DFT results

SmRu2Si2 [I4/mmm] by DFT (r2SCAN) -> magnetic moment 1.15 μB per atom
FeCo4Ni [P3m1] by DFT (r2SCAN) -> magnetic moment 1.75 μB per atom
Cs2KMoCl6 [Fm-3m, no. 225] by hybrid DFT (HSE06) -> magnetic moment 0.30 μB per atom
TaMnNiRh5 [Pmmm] by r²SCAN+rVV10 -> magnetic moment 0.49 μB per atom
Mn2FeSn [F-43m, no. 216], (110) surface, 6.3 Å thin film by DFT-PBEsol -> magnetic moment 1.83 μB per atom
full-Heusler TiMn2Ge [Fm-3m, no. 225] by BEEF-vdW -> magnetic moment 0.49 μB per atom
ScVAsPO8 [Cm, no. 8] by TASK -> magnetic moment 0.17 μB per atom
CeAl [Cmcm, no. 63] by MVS -> magnetic moment 0.46 μB per atom; vs measured: saturation moment per atom = 0.8 μB (in a saturating field, 2 K, magnetisation at 140 kOe)
HfCrAl4 [Pmma], (001) surface, 6.6 Å film by hybrid DFT (HSE06) -> magnetic moment 0.55 μB per atom
CoCu3Al2 [C2/m] by DFT-PBEsol -> magnetic moment 0.27 μB per atom
Mg2Sc2Co [I4/mmm, no. 139], (110) surface, 8.8 Å thin film by DFT (LDA) -> magnetic moment 0.00 μB per atom
FePt2 [I4/mmm, no. 139] by DFT (LDA) -> magnetic moment 1.17 μB per atom
Ru4FeIr4 [I4/mmm, no. 139], (101) surface, 10.2 Å thin film by hybrid DFT (HSE06) -> magnetic moment 0.57 μB per atom
NaSmSe2 [R-3m, no. 166] by PBEsol+U+SOC -> magnetic moment 1.24 μB per atom
Sr2NiO3Cl [P4/nmm], (100) surface, 3.8 Å film by hybrid DFT (HSE06) -> magnetic moment 0.14 μB per atom
CeCuOTe [P4/nmm, no. 129], (100) surface, 8.1 Å thin film by HSEsol -> magnetic moment 0.25 μB per atom